When Si2Ge3 (space group R3m, #160) (under 4.5 GPa pressure) is calculated with Tersoff (force field), the volume is 20.5 Å³ per atom. When hexagonal Al4SiC4 (biaxially strained by -3% in the (0001) plane, cell otherwise fixed) is calculated with HSE, the theoretical VBM–CBM gap is 1.89 eV. As measured, unstrained Al4SiC4 (hexagonal wurtzite-type Al4SiC4, P63mc) has a band gap of 2.5 eV (phase modulated spectroscopic ellipsometry). When Sc2FeAl4Sn2 (space group I4/mmm, #139) is calculated with GGA-PBEsol, the heat of formation is -0.50 eV per atom. When Ba2AgSbO6 (space group I4/m, #87) (-1.2% axial strain in the [001] direction) is calculated with SevenNet-0+D3(BJ) (machine-learned potential), the strain energy is 0.530 meV atom⁻¹ and the σ (uniaxial, tension positive) is -0.937 GPa.